formula & symmetry & theory & K$_{0}$ [GPa] & expt. \\
\hline
NSY$_{3}$ & #12 & PBEsol & 89 & - \\
AlCrO2(OH)2 & Pm, no. 6 & r2SCAN+U & 181 & - \\
AlCuLi$_{2}$ & #216 & PBEsol & 59 & - \\
O$_{6}$Re$_{2}$Sn & #162 & r²SCAN & 252 & - \\
AgAuCuTe$_{6}$Y$_{3}$ & #143 & r²SCAN & 51 & - \\
Mo2CH & P-3m1 & r²SCAN & 270 & - \\
CoGeTa & #216 & r²SCAN & 206 & - \\
Nb$_{3}$Ru$_{2}$Tc$_{2}$Zn$_{2}$ & #139 & PBEsol & 222 & - \\
Bi$_{3}$Ga$_{4}$Sb & #121 & r2SCAN+rVV10 & 47 & - \\
Au$_{4}$Ga$_{3}$O$_{8}$Rh & #194 & r²SCAN & 180 & - \\
Cu5Al9TiS20 & R-3m & r²SCAN & 95 & - \\
As$_{7}$Cd$_{4}$CeLiMgSr$_{3}$ & #160 & PBEsol & 54 & - \\
O$_{6}$SiTiV & #102 & r2SCAN+U & 256 & - \\
Bi$_{2}$MgNi$_{2}$Ti & #122 & r²SCAN & 100 & - \\
Pt$_{2}$Sb$_{2}$SnTe & #4 & r2SCAN+rVV10 & 118 & - \\
hexagonal ErInO$_{3}$ & - & r²SCAN & 166 & - \\
Cu$_{7}$Mn & #12 & r²SCAN & 150 & - \\
GePd$_{4}$Rh$_{4}$ & #139 & r²SCAN & 219 & - \\
B$_{4}$Fe & #58 & r²SCAN & 283 & bulk modulus = 252 GPa (orthorhombic Pnnm, 300 K, single crystal X-ray diffraction in diamond anvil cell) \\
Pb4Sn2Ta2O13 & C2221 & r²SCAN & 127 & - \\
AlF$_{6}$NOZn & #62 & r2SCAN+rVV10 & 35 & - \\
C$_{3}$ScSi$_{3}$ & #12 & r²SCAN & 178 & - \\
WO3 & P2 & r²SCAN & 129 & WO3 (P21/c): bulk modulus = 27 GPa \\
Pd$_{6}$ScZr & #123 & r²SCAN & 173 & - \\
GaH$_{2}$O$_{4}$V & #12 & r2SCAN+rVV10 & 125 & - \\
C$_{5}$Li & #65 & r²SCAN & 151 & - \\
CuGeH$_{2}$Tb & #194 & PBEsol & 114 & - \\
BaNb$_{3}$S$_{6}$ & #189 & r²SCAN & 64 & - \\
BeMgO$_{2}$ & #122 & r2SCAN+rVV10 & 166 & - \\
Al$_{2}$MoOs$_{3}$ & #164 & r2SCAN+rVV10 & 291 & - \\
GaAlI4 & Pnna & r²SCAN & 5 & - \\
FeH$_{6}$K$_{3}$Li & #167 & r2SCAN+rVV10 & 31 & - \\